Task: estimate the DFT (r2SCAN) result for LaTiGe [P4/nmm, tetragonal].
Answer: density 6.02 g/cm³ and density of states at the Fermi level 0.84 per eV per atom

Q: What does DFT (r2SCAN) give for Ni2OsIr3 [P4/mmm] (no spin)?
A: The modulus of rigidity is 177 GPa and the E is 449 GPa.

Q: What does r2SCAN+U give for RbCr(SO4)2 [P-3, trigonal] (remark: the magnetic order is undecided)?
A: The maximum on-site magnetic moment is 2.45 μ_B, the magnetisation μ_0M is 0.21 T and the energy gain of the FM state over the most stable alternative spin configuration is 0.0 meV per magnetic atom.
As measured, RbCr(SO4)2 (P-3) has a saturation moment per atom of 0.25 μB (powder, 1.8 K, magnetisation against field).

Task: estimate the DFT (r2SCAN) result for Gd2Au2In [P4/mbm, tetragonal] (remark: the magnetic order is undecided).
Answer: magnetization M 2.97 μB/atom

Task: estimate the r2SCAN+U result for NiNbO4 [C2/m, monoclinic] (element: Li).
Answer: average Li binding energy at interstitial sites 3.97 eV atom⁻¹, average lithium insertion voltage 3.97 V, volume expansion upon Li insertion 4.8 %, number of Li atoms inserted per formula unit 0.5 and energy above the convex hull of competing phases when fully loaded with lithium 66 meV atom⁻¹

Task: estimate the DFT (r2SCAN) result for BaIrIn2 [Cmcm, orthorhombic] (ISPIN = 1).
Answer: ΔE_f -0.50 eV atom⁻¹

Q: What does DFT (r2SCAN) give for Fe4Co2BP2 [Amm2, orthorhombic]?
A: The maximum on-site magnetic moment is 2.45 μ_B, the magnetisation μ_0M is 1.24 T, the unsigned degree of spin polarisation at E_F is 52 % and the energy gain of the FM state over the most stable alternative spin configuration is 71 meV per magnetic atom.

Task: estimate the hybrid DFT (HSE06) result for FrIF [I4/mmm].
Answer: computed lowest direct bandgap 2.91 eV

Task: estimate the hybrid DFT (HSE06) result for Cs2MgGeF6 [Fm-3m, cubic].
Answer: computed lowest direct bandgap 6.53 eV

Q: What does DFT-PBE give for ScIr2Ga [Fm-3m, cubic]?
A: The magnetization M is 0.00 μB/atom.

Task: estimate the r2SCAN+rVV10 result for Ba3Gd2Th5As10 [R-3m] (remark: the magnetic order is undecided).
Answer: magnetization M 0.71 μB/atom

Q: What does r2SCAN+rVV10 give for ZnAlS2Br [P3m1, trigonal]?
A: The ΔE_f is -1.02 eV atom⁻¹.

Q: What does DFT (r2SCAN) give for breithauptite (NiSb)?
A: The ΔE_f is -0.26 eV atom⁻¹.
In the lab, it shows a formation enthalpy of -20 kcal/mol (298 K).

Q: What does r2SCAN+U give for Rb2Cr3O6 [P-31m, trigonal]?
A: The ΔE_f is -2.10 eV atom⁻¹.

Q: What does DFT (r2SCAN) give for BaAg2Sb4 [Fddd, orthorhombic]?
A: The magnetization M is 0.00 μB/atom.

Task: estimate the DFT (r2SCAN) result for LaAu2InSi [I4mm].
Answer: mean atomic volume 21.9 Å^3/atom